Formula; Symmetry; Case; Theory; Remark; Result; experimental value
monoclinic CuAsTe₃; P2₁; -; r2SCAN; -; "lattice constant a 4.262 Å; lattice constant b 7.056 Å; lattice constant c 9.671 Å"; -
orthorhombic W₃MoSe₆Te₂; Pmm2; point defect I_Te, 1 in 4; r²SCAN+D3(BJ); -; "lattice constant a 3.353 Å; lattice constant b 13.36 Å; lattice constant c 5.822 Å; mean distance from the doped site to its 3 nearest neighbours 2.750 Å; change in volume per atom -0.382 %"; -
HMnCl₃; -; point defect In_Mn in a sheet, 1 in 6; r2SCAN; not the ground state; "lattice constant a 3.723 Å; lattice constant b 9.114 Å; height between the outermost atoms 5.333 Å; mean distance from the doped site to its 6 nearest neighbours 2.805 Å; change in area per atom 1.305 %"; -
cubic GaSb; -; -; PBEsol; -; lattice constant a 6.111 Å; a = 6.094 Å (300 K)
Pt2Al3; P-3m1; Ta substituting for Pt, 1 in 18; r2SCAN; -; "lattice constant a 4.229 Å; lattice constant c 5.217 Å; mean distance from the doped site to its 11 nearest neighbours 2.737 Å; change in volume per atom 1.379 %"; -
MnCoGa2; I4/mmm; -; PBEsol; -; "lattice constant a 3.855 Å; lattice constant c 6.581 Å"; -
rhombohedral YAgOSe; R-3m; -; r2SCAN; -; "lattice constant a 3.981 Å; lattice constant c 32.60 Å"; -
Mg3Pd4Sb; C2/m; -; r2SCAN; -; "lattice constant a 7.827 Å; lattice constant b 4.521 Å; lattice constant c 7.839 Å; density 7.878 g/cm³; mean distance to the nearest neighbour 2.731 Å; mean distance from Sb to its 8 nearest neighbours 2.776 Å"; -
tetragonal CePdGa₆; P4/mmm; point defect Li_Ga (next to 5 Ga), 1 in 24; PBEsol; -; "lattice constant a 4.289 Å; lattice constant c 7.888 Å; mean distance from the doped site to its 5 nearest neighbours 2.404 Å; change in volume per atom -0.706 %"; -
orthorhombic BaPdCl₄; Pbcn; -; HSE06; -; "lattice constant a 6.968 Å; lattice constant b 12.65 Å; lattice constant c 7.651 Å"; a = 6.867, b = 12.588, c = 7.502 Å (diffraction, on the paper's own axes)
tetragonal Rh₅Al; P4/mmm; -; r2SCAN; -; "lattice constant a 2.746 Å; lattice constant c 10.83 Å; density 11.01 g/cm³; mean distance to the nearest neighbour 2.613 Å; shortest distance between two atoms 2.550 Å"; -
tetragonal MgCuIn₄; I4/mcm; point defect Au_Cu, 1 in 4; r2SCAN; -; "lattice constant a 6.960 Å; lattice constant c 11.13 Å; mean distance from the doped site to its 10 nearest neighbours 2.933 Å; change in volume per atom 1.292 %"; -
orthorhombic In₂NP; Pmm2; point defect O_N (site 2 of 2), 1 in 6; r2SCAN; -; "lattice constant a 3.877 Å; lattice constant b 11.74 Å; lattice constant c 5.359 Å; mean distance from the doped site to its 4 nearest neighbours 2.311 Å; change in volume per atom 1.206 %"; -
trigonal MoP; P3m1; point defect Ta_Mo, 1 in 18; r2SCAN; -; "lattice constant a 3.239 Å; lattice constant c 3.190 Å; mean distance from the doped site to its 6 nearest neighbours 2.481 Å; change in volume per atom 0.523 %"; -
cubic NbCo₄Cu; F-43m; -; r2SCAN; -; lattice constant a 6.632 Å; -
monoclinic Si₅C; Cm; point defect Sb_Si (site 3 of 10), 1 in 30; r2SCAN; -; "lattice constant a 11.87 Å; lattice constant b 3.614 Å; lattice constant c 10.22 Å; mean distance from the doped site to its 2 nearest neighbours 2.242 Å; change in volume per atom 1.878 %"; -